Simulation summary

At the DFT-PBE level, InGaAlAs₃ (Imm2) shows a unit cell dimension a of 4.155 angstrom, a unit-cell edge length b of 4.161 angstrom, a lattice constant c of 17.67 angstrom, a crystallographic density Dx of 4.742 g/cc, a ⟨dNN⟩ of 2.522 angstrom and a shortest interatomic distance of 2.491 angstrom. According to DFT-PBEsol, tantalum on the tungsten site (Ta_W) in WMoO₆ (Pc) (1 in 4) (remark: doubtful: the cells may differ in a second way, such as a distortion that only some of them made, so their differences needn't come from the stated change) has a unit cell dimension a of 5.435 angstrom, a unit-cell edge length b of 5.448 angstrom, a lattice constant c of 7.577 angstrom, a mean dopant–neighbour distance over the 6 closest atoms of 1.981 angstrom and a relative change in volume per atom of 4.121 %. At the DFT-PBEsol level, palladium on the cobalt site (Pd_Co) in TaMoCo₂ (Cmmm) (25% Pd) shows a unit cell dimension a of 5.361 angstrom, a unit-cell edge length b of 7.544 angstrom, a lattice constant c of 2.698 angstrom, a mean dopant–neighbour distance over the 12 closest atoms of 2.682 angstrom and a relative change in volume per atom of 4.515 %. According to DFT-PBE, copper on the cadmium site (Cu_Cd) in Sr2PbO4-type cadmium orthostannate (1 in 8) has a unit cell dimension a of 5.644 angstrom, a unit-cell edge length b of 10.12 angstrom, a lattice constant c of 3.208 angstrom, a mean dopant–neighbour distance over the 6 closest atoms of 2.266 angstrom and a relative change in volume per atom of -1.007 %. At the DFT-PBE level, a sheet of Sn2H shows a unit cell dimension a of 4.700 angstrom, a unit-cell edge length b of 6.647 angstrom and a vertical height h between the lowest and highest atoms of 9.774 angstrom. At the DFT-PBEsol level, Co (Fm-3m) shows a unit cell dimension a of 3.471 angstrom. As measured, it has a = 3.544 Å (β, fcc, 298 K). According to PBE+D3(BJ), Br substituting for Te (next to 3 W) in WVS2Te2 (P3m1) (25% Br) has a unit cell dimension a of 3.293 angstrom, a lattice constant c of 12.82 angstrom, a mean dopant–neighbour distance over the 3 closest atoms of 2.705 angstrom and a relative change in volume per atom of -1.486 %. At the DFT-PBE level, MnCu (R3̄m) (remark: not the ground state) shows a unit cell dimension a of 2.570 angstrom, a lattice constant c of 12.90 angstrom, a crystallographic density Dx of 7.999 g/cc, a ⟨dNN⟩ of 2.570 angstrom and a shortest interatomic distance of 2.570 angstrom. According to DFT (LDA), SiSn (Pmma) has a unit cell dimension a of 4.138 angstrom, a unit-cell edge length b of 4.213 angstrom, a lattice constant c of 5.966 angstrom, a crystallographic density Dx of 4.687 g/cc, a ⟨dNN⟩ of 2.490 angstrom and a d_min (non-H atoms only) of 2.410 angstrom. According to DFT-PBEsol, tin on the aluminum site (Sn_Al) (site 3 of 5) in AgAl₄ (P6̄m2) (1 in 32) has a unit cell dimension a of 2.889 angstrom, a lattice constant c of 22.97 angstrom, a mean dopant–neighbour distance over the 12 closest atoms of 2.930 angstrom and a relative change in volume per atom of 1.655 %. At the DFT-PBE level, HfZrNbN₃ (P3m1) shows a unit cell dimension a of 3.204 angstrom, a lattice constant c of 7.799 angstrom, a crystallographic density Dx of 9.690 g/cc, a ⟨dNN⟩ of 2.242 angstrom and a shortest interatomic distance of 2.231 angstrom. At the DFT-PBE level, Ga₂AlBi₃ (P3m1) shows a unit cell dimension a of 4.554 angstrom and a lattice constant c of 11.13 angstrom. According to DFT-PBE, F substituting for O (site 1 of 5) in Mg2Zn3O5 (R3m) (6.67% F) has a unit cell dimension a of 3.289 angstrom, a lattice constant c of 40.29 angstrom, a mean dopant–neighbour distance over the 4 closest atoms of 2.203 angstrom and a relative change in volume per atom of 2.421 %. According to DFT-PBEsol, oxygen on the hydrogen site (O_H) in LaH₂F (P6/mmm) (4.17% O) has a unit cell dimension a of 4.151 angstrom, a lattice constant c of 4.610 angstrom, a mean dopant–neighbour distance over the 6 closest atoms of 2.388 angstrom and a relative change in volume per atom of 0.653 %. At the r²SCAN+D3(BJ) level, SnSSe (Cm) shows a unit cell dimension a of 13.80 angstrom, a unit-cell edge length b of 3.745 angstrom, a lattice constant c of 8.954 angstrom, a crystallographic density Dx of 5.141 g/cc, a ⟨dNN⟩ of 2.614 angstrom and a conventional-cell β of 105.7 °. According to DFT-PBE, ZrN (zirconium mononitride) (I4/mmm) (under +3% of biaxial strain in the (001) plane) has a unit cell dimension a of 3.348 angstrom and a lattice constant c of 4.541 angstrom. According to DFT (LDA), Cs2Nb2I3Br3 (Amm2) has a unit cell dimension a of 5.764 angstrom, a unit-cell edge length b of 7.982 angstrom and a lattice constant c of 14.07 angstrom. At the DFT-r2SCAN level, lead on the antimony site (Pb_Sb) in a sheet of ScSbSeTe₂ (1 in 7) shows a unit cell dimension a of 4.129 angstrom, a vertical height h between the lowest and highest atoms of 7.136 angstrom, a mean dopant–neighbour distance over the 3 closest atoms of 3.019 angstrom and an areal strain based on area per atom of -0.817 %. At the DFT-PBE level, a 2D sheet of Bi₃SbTe₆ shows a unit cell dimension a of 4.397 angstrom, a unit-cell edge length b of 7.629 angstrom and a vertical height h between the lowest and highest atoms of 7.553 angstrom. At the DFT-r2SCAN level, Ti₄IrNi₃Si₄ (Pm) shows a unit cell dimension a of 6.178 angstrom, a unit-cell edge length b of 3.675 angstrom and a lattice constant c of 7.060 angstrom. According to DFT-PBE, Sc₂Pt₃Si₂ (Pbam) has a unit cell dimension a of 6.415 angstrom, a unit-cell edge length b of 8.741 angstrom and a lattice constant c of 4.068 angstrom. In the lab, it shows a = 6.349, b = 8.68, c = 4.032 Å (298 K, diffraction, on the paper's own axes). According to PBE+D3(BJ), silicon on the phosphorus site (Si_P) in InVP₂Br₂ (P6̄m2) (12.5% Si) has a unit cell dimension a of 3.671 angstrom, a lattice constant c of 11.73 angstrom, a mean dopant–neighbour distance over the 4 closest atoms of 2.459 angstrom and a relative change in volume per atom of -0.070 %. At the DFT-r2SCAN level, gallium at a substitutional site (Ga_Zn) in hcp zinc metal (P6₃/mmc) (1 in 36) shows a unit cell dimension a of 2.585 angstrom, a lattice constant c of 5.122 angstrom and a mean dopant–neighbour distance over the 12 closest atoms of 2.817 angstrom. According to DFT (LDA), iron on the iridium site (Fe_Ir) in Ti₃IrSi₄ (Pm) (1 in 4) has a unit cell dimension a of 4.848 angstrom, a unit-cell edge length b of 3.722 angstrom, a lattice constant c of 6.061 angstrom, a mean dopant–neighbour distance over the 7 closest atoms of 2.416 angstrom and a relative change in volume per atom of -1.001 %. According to DFT-PBEsol, a sheet of Bi2Se3 has a unit cell dimension a of 4.110 angstrom and a vertical height h between the lowest and highest atoms of 6.979 angstrom. At the DFT-PBEsol level, Al substituting for Si (site 2 of 3) in SnSi2Ge3 (Cm) (8.33% Al) shows a unit cell dimension a of 7.038 angstrom, a unit-cell edge length b of 12.17 angstrom, a lattice constant c of 7.042 angstrom, a mean dopant–neighbour distance over the 4 closest atoms of 2.491 angstrom and a relative change in volume per atom of 0.448 %. At the DFT (LDA) level, CrMoN2 (P3m1) shows a unit cell dimension a of 2.746 angstrom and a lattice constant c of 10.70 angstrom. At the DFT-PBEsol level, Ti4CN3 (Pmmm) shows a unit cell dimension a of 2.989 angstrom, a unit-cell edge length b of 4.218 angstrom and a lattice constant c of 5.987 angstrom. At the PBE+D3(BJ) level, P substituting for S (site 2 of 3) in NbWS3Te (P3m1) (1 in 12) shows a unit cell dimension a of 3.255 angstrom, a lattice constant c of 12.65 angstrom, a mean dopant–neighbour distance over the 3 closest atoms of 2.421 angstrom and a relative change in volume per atom of 0.990 %. At the DFT-PBE level, hafnium on the titanium site (Hf_Ti) (site 2 of 2) in Ti₃TaSi₈ (C222) (1 in 6) shows a unit cell dimension a of 8.336 angstrom, a unit-cell edge length b of 8.633 angstrom, a lattice constant c of 4.853 angstrom, a mean dopant–neighbour distance over the 10 closest atoms of 2.743 angstrom and a relative change in volume per atom of 1.898 %. At the DFT-r2SCAN level, Si substituting for B in BSb (F-43m) (1 in 16) shows a unit cell dimension a of 5.304 angstrom, a mean dopant–neighbour distance over the 4 closest atoms of 2.527 angstrom and a relative change in volume per atom of 2.741 %. According to DFT-PBEsol, zinc on the antimony site (Zn_Sb) in SbFeO₃ (R3c) (1 in 6) has a unit cell dimension a of 5.403 angstrom, a lattice constant c of 13.66 angstrom, a mean dopant–neighbour distance over the 3 closest atoms of 2.072 angstrom and a relative change in volume per atom of -5.291 %.